{"compound": "trigonal GeTiS2Te2", "space_group": "No. 164", "method": "RPA@r2SCAN", "formation energy [eV atom⁻¹]": -0.53}
{"compound": "VGa12", "space_group": "Im-3", "method": "TM", "remark": "doubtful: it includes the strain energy of another functional's geometry", "formation energy [eV atom⁻¹]": -0.11}
{"compound": "orthorhombic Pb2CdZnSe4", "space_group": "No. 47", "method": "DFT-HSE06", "remark": "doubtful: it includes the strain energy of another functional's geometry", "formation energy [eV atom⁻¹]": -0.48}
{"compound": "hexagonal MoNi3", "space_group": "No. 194", "method": "DFT (LDA)", "remark": "doubtful: it includes the strain energy of another functional's geometry", "formation energy [eV atom⁻¹]": -0.07}
{"compound": "trigonal Cd3Zn3Se5Te", "space_group": "No. 156", "method": "SCAN", "formation energy [eV atom⁻¹]": -0.67}
{"compound": "Na2MgGeS4", "space_group": "I-42m", "method": "DFT-HSE06", "formation energy [eV atom⁻¹]": -1.05}
{"compound": "hexagonal MgCdZnTe3", "space_group": "No. 186", "method": "DFT-PBEsol", "formation energy [eV atom⁻¹]": -0.51}
{"compound": "Mg3Hg4STe6", "space_group": "R3m", "method": "PBEsol+D3(BJ)", "remark": "doubtful: it includes the strain energy of another functional's geometry", "formation energy [eV atom⁻¹]": -0.39}
{"compound": "monoclinic Y4Cu4Se3STe4", "space_group": "No. 6", "method": "SG4", "remark": "doubtful: it includes the strain energy of another functional's geometry", "formation energy [eV atom⁻¹]": -1.00}
{"compound": "orthorhombic Mg2Pt4AlGa3", "space_group": "No. 42", "method": "DFT (LDA)", "remark": "doubtful: it includes the strain energy of another functional's geometry", "formation energy [eV atom⁻¹]": -0.69}
{"compound": "CSe2", "space_group": "P42/mnm", "system": "started as P42/mnm", "method": "PET-OMat-S+D3(BJ) (machine-learned potential)", "formation energy [eV atom⁻¹]": 0.74}
{"compound": "triclinic C22H25Br2NO2S2Sn", "space_group": "No. 2", "method": "DFT-PBEsol", "remark": "doubtful: it includes the strain energy of another functional's geometry", "formation energy [eV atom⁻¹]": -0.09}
{"compound": "Ti3NbN2", "space_group": "Imma", "method": "DFT (LDA)", "remark": "doubtful: it includes the strain energy of another functional's geometry", "formation energy [eV atom⁻¹]": -1.67}
{"compound": "CsCl-type IrGa", "space_group": "No. 221", "method": "optB88-vdW", "formation energy [eV atom⁻¹]": -0.35, "experimental value": "formation enthalpy -0.4488 eV/atom (298 K, direct synthesis calorimetry)"}
{"compound": "NbCo3Ti2", "space_group": "P4/mmm", "method": "GAM", "remark": "doubtful: it includes the strain energy of another functional's geometry", "formation energy [eV atom⁻¹]": -0.10}
{"compound": "triclinic Ag2CdSnS2Se2", "space_group": "No. 1", "method": "DFT-PBEsol", "formation energy [eV atom⁻¹]": -0.24}